r2SCAN gives a (110) slab of Ta-Mn-Co compound TaMnCo4 (space group F-43m) a surface energy γ of 2.7 J/m^2.
HSE06 predicts that B4O11Sc2Sr2 (space group P-1) has a computed Eg of 6.5 eV.
r2SCAN gives a (001)-oriented Cu3Mn2O4Se4Sr4 surface (space group Ibam) a surface energy γ of 0.7 J/m^2.
r2SCAN predicts that zirconium niobium carbide (Zr4NbC5) (space group C2/m) has a crystallographic density Dx of 6.80 g/cm3, an E_hull (compound itself excluded from the hull) of 1 meV atom⁻¹, a cohesive energy of 7.67 eV/atom and a DOS at EF of 0.20 per eV per atom.
Boltzmann equation in r²SCAN+U predicts that magnesium vanadium oxide (MgV2O5) (space group Cmcm) (remark: without scattering by spins) has a κL,max/κL,min at 300 K from the r²SCAN+U phonon BTE of 1.50, a κ_lat along the lowest-conductivity axis (T = 300 K, BTE, r²SCAN+U) of 4.82 W m⁻¹ K⁻¹ and a κl,avg at T = 300 K from r²SCAN+U of 6.32 W m⁻¹ K⁻¹.
Boltzmann equation in the hybrid HSE06 gives scandium sulfide (Sc2S3) (space group Fddd) a ratio of coherences' conductivity κC to total lattice thermal conductivity at 300 K (Boltzmann equation, HSE06) of 7.21 %, a lattice thermal conductivity anisotropy ratio κ_max/κ_min at 300 K (BTE, HSE06) of 1.07, a smallest eigenvalue of the HSE06 κl tensor at 300 K of 4.99 W m⁻¹ K⁻¹, a mean relative phonon linewidth at 300 K (BTE, HSE06) of 1.24 % and a HSE06-BTE ⟨κl⟩ at 300 K of 5.16 W m⁻¹ K⁻¹.
r²SCAN+rVV10 predicts that Ba6P3O (space group Cmc21) (remark: the magnetic order is undecided) has a magnetization M of 0.1 μB per atom.
In experiments on VO2 (C2/m), the band gap is 0.6 eV (give or take 0.1, in a phase that strain holds, at an unstated temperature, by infrared spectroscopy and ellipsometry, on a twinned crystal). r²SCAN+DMFT at 600 K with no U on the anions predicts that O2V(B) (space group C2/m) has a DMFT optical spectral weight below 0.5 eV relative to band theory of 40 %, a visible light transmittance of a 10 nm metal film (DMFT) of 80 %, a solar absorptivity of the planar metal surface from dynamical mean-field theory of 77 %, an α(633 nm) from DMFT of 14.0 per μm, a DMFT reflectance at 633 nm of 15 % and a paramagnetic band gap in the DMFT optical calculation of 0.0 eV.
HSE06 gives the Ba-Ca-Mg-Bi compound BaCaMgBi2 (space group Cmc21) (temperature: 300) a phonon thermal conductivity in the direction of highest conductivity at 300 K from HSE06 Boltzmann transport calculations of 2.14 W m⁻¹ K⁻¹, an average lattice thermal conductivity without isotope scattering at 300 K from the Boltzmann transport equation using HSE06 of 1.62 W m⁻¹ K⁻¹, a 4-phonon scattering normalised by total scattering for heat-transporting modes at 300 K (phonon Boltzmann equation, HSE06 hybrid DFT) of 11.6 %, a Λ at κ_cum/κL = 0.5 (HSE06 phonon BTE, 300 K) of 23.3 nm, a 300 K lattice thermal conductivity (LTC) along a from the Peierls–Boltzmann equation using HSE06 of 2.14 W m⁻¹ K⁻¹ and a b-axis lattice thermal conductivity at 300 K (HSE06, phonon BTE) of 1.51 W m⁻¹ K⁻¹.
G0W0@r²SCAN gives scandium indium telluride (ScInTe3) (space group Cmc21) (start: r²SCAN, carriers: holes) a G0W0 hole effective mass along the lightest direction of 0.35 m_0, a G₀W₀ quasiparticle hole mass in the direction of largest mass of 0.75 m_0, an assured hole density-of-states effective mass (G0W0) of 0.41 m_0, a G0W0 Fermi surface complexity factor for holes of 0.9 and an assured hole complexity factor (G0W0) of 0.9.
r2SCAN predicts that Cl3NSc3 (space group R-3) has a minimum plasma energy over polarizations of 0.29 eV, a ratio of the second-largest to the largest principal plasma energy of 1, a solar-weighted absorptance of a planar surface of 65 %, a visible light transmittance of a film 10 nm thick of 72 %, a −Re(ε)/Im(ε) at a wavelength of 633 nm of 0.00 and a spectral reflectance at 633 nm of 27 %.
Boltzmann equation in r²SCAN+U gives pyroxene CoGe2O6Sr a relative contribution of phonon coherences to the lattice thermal conductivity at 300 K (BTE, r2SCAN+U) of 8.44 % and an average frequency-normalised phonon broadening at 300 K at the r2SCAN+U level of 1.9 %.
Boltzmann equation in r²SCAN+U predicts that CuO10P2Ti2 (space group P21/c) has a relative contribution of phonon coherences to the lattice thermal conductivity at 300 K (BTE, r2SCAN+U) of 19.26 % and a mean fractional linewidth ⟨Γ/ω⟩ at T = 300 K from the r2SCAN+U phonon Boltzmann equation of 2.35 %.
derived from AMSET without the carriers' screening of phonons (r²SCAN's bands fitted to HSE06's, with spin-orbit coupling), and from the phonons' Boltzmann equation (r²SCAN+U) gives scheelite O4SrW (space group I41/a) a dimensionless figure of merit at 600 K, optimised over electron concentration, with the phonon thermal conductivity scaled from 300 K of 0.0592.
r2SCAN predicts that beta-NaFeO2-type InLiSe2 has a shear modulus μ of 15 GPa and a Young's modulus of 39 GPa.
Meep, on r²SCAN+U with the gap of HSE06 gives AsNiO4Rb (space group R-3) a WGP ER (λ = 248 nm) of 0.2 dB and a TM transmittance of the wire-grid polarizer at 248 nm of 99 %.
HSE06 gives La5NiI5 (space group C2/m) an enthalpy of formation of -1.2 eV/atom.
r²SCAN+U+rVV10 gives a (011)-oriented F7HK2Ti surface (space group P21/m) a surface energy γ of 0.3 J/m^2.
r²SCAN+rVV10 predicts that the Ca-Bi compound Ca5Bi3 (space group P63/mcm) has a volume per atom of 32 A^3/atom.
r²SCAN+rVV10 gives a (10-10) slab of lithium aluminum hydride (Li3AlH6) (space group R-3) a surface energy γ of 0.6 J/m^2.
Meep, on r²SCAN with the gap of HSE06 gives CaBi4O9 (space group Cmc21) an efficiency η of a metalens zone (λ = 532 nm) of 29.5 %.
r²SCAN+rVV10 predicts that Tm2Te5 (space group Cmcm) has a volume per atom of 29 A^3/atom.
r2SCAN gives RuIr2 (space group P-3m1) a shear modulus μ of 242 GPa and a Young's modulus of 595 GPa.
r2SCAN predicts that the Ba-Zn-In compound Ba3ZnIn (space group Cmcm) has a volume per atom of 43 A^3/atom.
Boltzmann equation in the hybrid HSE06 gives NiO4S (space group Cmcm) (temperature: 300) (remark: without scattering by spins) a HSE06-BTE ⟨κl⟩ at 300 K of 7.89 W m⁻¹ K⁻¹, a HSE06 Boltzmann-transport lattice thermal conductivity κl along the poorest-conducting direction at 300 K of 6.58 W m⁻¹ K⁻¹ and a lattice thermal conductivity anisotropy ratio κ_max/κ_min at 300 K (BTE, HSE06) of 1.43.
HSE06+D3 predicts that As3BiTe6 (space group R3m) (remark: without spin-orbit coupling) has a computed Eg of 0.4 eV.
r2SCAN predicts that scandium bismuth selenide (Sc3Bi2Se) (space group P-3m1) has a bulk elastic modulus of 70 GPa.
isotropic Eliashberg theory in PBEsol gives zirconium titanium arsenide (ZrTi3As4) (space group P3m1) a superconducting critical temperature Tc from the isotropic Eliashberg equations of 0.0 K.
r2SCAN predicts that half-Heusler BiNiY has a volume per atom of 22 A^3/atom.
r²SCAN+rVV10 gives CuMg2GaTe4 (space group I-42m) an enthalpy of formation of -0.6 eV/atom.
r2SCAN gives the Fe-Mn-Al compound Fe2MnAl (space group I4/mmm) a volume per atom of 13 A^3/atom.
r²SCAN+rVV10 predicts that cesium zinc tin phosphide (Cs2Zn3SnP4) (space group C222) has a volume per atom of 25 A^3/atom.